DFT results

TiHfCN in P4/mmm was studied in DFT-PBEsol, where its enthalpy of formation equals -1.43 eV per atom.
PtAgPb in Imma was studied in DFT (LDA), where its volume equals 19.2 Å3/atom.
SrCl₂ (strontium chloride) in Pnnm, no. 58 (on the lattice of CaCl2) was studied in PET-OMAD-S (machine-learned potential) (remark: without LO-TO splitting), where its top zone-centre optical mode equals 252 cm-1.
Within DFT-PBEsol, a two-dimensional crystal of TaS₂ (tantalum disulfide) (on the lattice of HfS2) is found to have a calculated energy band gap of 0.00 eV.
Within DFT-PBE, InGaZnO₄ (IGZO) in R3m, no. 160 is found to have a calculated energy band gap of 1.32 eV. As measured, InGaZnO4 (R-3m) has a band gap of 3.27 eV (powder, optical gap).
ferroelectric lithium tantalate (-1% uniaxial strain along [11-20]) was studied in vdW-DF2, where its calculated energy band gap equals 3.70 eV. In the lab, unstrained LiTaO3 (R3c) shows a band gap of 4.7 eV.
Within PBE+rVV10L, VFe in Cmmm, no. 65 is found to have a magnetic moment of 0.00 μB/atom. Experiment gives VFe (Pm-3m) a saturation moment per atom of 0.41 μB (saturation magnetisation).
Within rVV10, WReSe₄ in P6̄m2, no. 187 (at 1 GPa) (remark: doubtful: a missing or small moment may come from starting with too little spin, or none) is found to have an electronic DOS in a window of about ±0.2 eV centered on the Fermi energy of 0.658 states/eV per atom.
LiSrTiH₆ in F4̄3m, no. 216 (-2% uniaxial strain along [111]) was studied in RPBE, where its magnetic moment equals 0.11 μB/atom.
RuPtCu2Al8 in C222 was studied in DFT-PBEsol, where its volume equals 15.1 Å3/atom.
Sr2MnO4 in I4/mmm (+1% uniaxial strain along [110]) was studied in DFT-PBEsol, where its mh* (harmonic average over directions) equals 1.943 m_e, its largest single-site spin moment (m_max) equals 2.540 μ_B, its strain-induced change in total energy equals 0.785 meV atom⁻¹ and its σ (uniaxial, tension positive) equals 2.224 GPa. When unstrained Sr2MnO4 (K2NiF4 type, I4/mmm) is measured, the ordered moment is 2.42 μB (for Mn, along c, neutron diffraction).
Ga₂S₂Te in I4₁md, no. 109 (+1.6% biaxial strain in the (001) plane) was studied in PET-OMat-S+D3(BJ) (machine-learned potential), where its strain-induced change in total energy equals 2.421 meV atom⁻¹ and its average in-plane stress (σxx + σyy)/2 (tensile > 0) equals 0.954 GPa.
Within DFT-PBEsol, RuWN₂ in R3̄m, no. 166 is found to have an electronic DOS in a window of about ±0.2 eV centered on the Fermi energy of 0.592 states/eV per atom and a mean Fermi velocity ⟨vF⟩ of 5.473 10⁵ m/s.
ZrTa₃Si₄ in Pm, no. 6 was studied in PET-MAD-S 1.6 (machine-learned potential), where its K0 equals 186 GPa.
MnFe2CoNi8 in P4mm was studied in PET-OMat-S (machine-learned potential), where its enthalpy of formation equals -0.09 eV per atom.
Within DFT-PBE, a two-dimensional crystal of Bi₂Te₂Se is found to have a calculated minimum direct band gap of 1.195 eV.